Calculated properties

SCAN run on potassium tantalum oxide in No. 221 finished: computed E_gap = 2.58 eV; vs experiment: band gap 3.6 eV (perovskite)
PBE+U run on spinel CoCr2O4 in Fd-3m finished: spin moment per Co atom = 2.45 μB, spin moment per Cr atom = 2.47 μB
DFT-r2SCAN run on PbO in P4/nmm finished: a = 3.987 Å, length of lattice vector c = 5.333 Å; vs experiment: a = 3.947 Å (litharge (red, α, B10 type))
DFT-r2SCAN run on sodium indium telluride NaInTe2 in No. 140 finished: a = 8.374 Å, length of lattice vector c = 7.247 Å; vs experiment: a = 8.33 Å
DFT-r2SCAN run on Nb3Se5Cl7 in P21/m finished: a = 8.069 Å, unit-cell parameter b = 12.709 Å, length of lattice vector c = 8.299 Å, β angle = 108.28 °
RPBE run on Sr2SnS3F2 in No. 62 finished: cell volume per atom = 22.9 Å3/atom; vs experiment: volume 20.79 Å³/atom (diffraction)
DFT (LDA) run on Ti2AlN in P63/mmc finished: cell volume per atom = 12.6 Å3/atom
optB88-vdW run on ZnCo2O4 in Fd-3m finished: formation energy from the elements = -1.47 eV per atom
r²SCAN0 run on Tl4Nb2S11 in P-1 finished: a = 8.032 Å, unit-cell parameter b = 9.062 Å, length of lattice vector c = 13.273 Å, unit-cell parameter α = 72.16 °, β angle = 88.78 °, γ = 84.85 °
MS2 run on Ba3Ta2Se9 in P21/c finished: a = 7.363 Å, unit-cell parameter b = 12.541 Å, length of lattice vector c = 17.668 Å, β angle = 97.16 °; vs experiment: a = 7.358, b = 12.374, c = 17.593 Å (monoclinic Ba3TM2Se9 type, 273 K, single-crystal XRD, on the paper's own axes)
r²SCAN+D4 run on CsCl-type LaMg finished: cell volume per atom = 31.2 Å3/atom; vs experiment: volume 31.05 Å³/atom (diffraction)
revTPSS run on rutile osmium dioxide finished: cell volume per atom = 10.7 Å3/atom; vs experiment: volume 10.75 Å³/atom (diffraction)
revPBE+D3 run on C14 ScMn2 in No. 194 finished: cell volume per atom = 13.5 Å3/atom
LAK run on intermetallic TmPt2 in No. 227 (remark: 4f moments left out) finished: magnetic moment per atom = 0.00 μ_B/atom
DFT-r2SCAN run on Ti2AlC MAX phase in P63/mmc finished: cell volume per atom = 13.8 Å3/atom
HSE06+D3 run on EuCdGeS4 in No. 40 finished: a = 10.103 Å, unit-cell parameter b = 10.018 Å, length of lattice vector c = 6.389 Å
rVV10 run on antifluorite magnesium silicide finished: bulk modulus = 53 GPa; vs experiment: bulk modulus 57 GPa
DFT-PBE run on Ni3TeO6 in R3 finished: a = 5.146 Å, length of lattice vector c = 13.965 Å; vs experiment: a = 5.109, c = 13.767 Å (292 K, X-ray diffraction)
BLYP run on cesium erbium zinc selenide CsErZnSe3 in No. 63 finished: a = 4.256 Å, unit-cell parameter b = 16.699 Å, length of lattice vector c = 11.180 Å; vs experiment: a = 4.117, b = 15.816, c = 10.857 Å (153 K, diffraction, on the paper's own axes)
rVV10 run on srebrodolskite (dicalcium ferrite) finished: bulk modulus = 124 GPa
rVV10 run on rubidium gold iodide RbAuI3 in No. 12 finished: a = 13.252 Å, unit-cell parameter b = 7.966 Å, length of lattice vector c = 8.770 Å, β angle = 118.00 °; vs experiment: a = 13.447, b = 7.873, c = 8.767 Å (single crystal, 200 K, single-crystal X-ray diffraction, on the paper's own axes)
AM05 run on cubic perovskite rubidium cobalt fluoride (remark: in its own antiferromagnetic order) finished: magnetic moment per atom = 0.00 μ_B/atom
r²SCANh run on copper oxide Cu4O3 in No. 141 finished: a = 5.787 Å, length of lattice vector c = 9.849 Å; vs experiment: a = 5.837, c = 9.932 Å
DFT-HSE06 run on ferric oxychloride in No. 59 (remark: in its own antiferromagnetic order) finished: magnetic moment per atom = 0.00 μ_B/atom